Simulation summary

| Formula | Symmetry | System | Method | Result | lab value |
|---|---|---|---|---|---|
| C14Cl2F8 | P21/c | - | r²SCAN+D4 | volume 12 Å3/atom | volume = 12.67 Å³/atom (193 K, diffraction) |
| Pr2NiSn6 | Cmmm | - | r2SCAN meta-GGA | E_f -0.5 eV/atom | - |
| AgCuGa2Te2S2 | C2 | (001) face | r²SCAN+rVV10 | surface energy γ 0.8 J m-2 | - |
| ordered Hg0.2Cd0.8Te | R3m | - | r2SCAN meta-GGA | volume 35 Å3/atom | - |